When ScH2I (space group Cmc21) is calculated with r²SCAN+rVV10, the magnetic moment is 0.0 μ_B/atom.

In experiments on LaB6 (Pm-3m), the volume is 10.26 Å³/atom (diffraction). When lanthanum hexaboride (LaB6) (space group Pm-3m) is calculated with r²SCAN, at 300 K with vibrations, the equilibrium volume at 300 K (r2SCAN + phonons) is 10.36 Å3/atom.

We ran DFT-r2SCAN on Os2 Si1 V2 W1 (space group P-3m1) and found that its E_f is -0.4 eV per atom.

When Cs2 P3 (Fmmm) is measured, the volume is 35.29 Å³/atom (diffraction). We ran r²SCAN+rVV10 on Cs2 P3 (space group Fmmm) and found that its average volume per atom is 35 Å3/atom.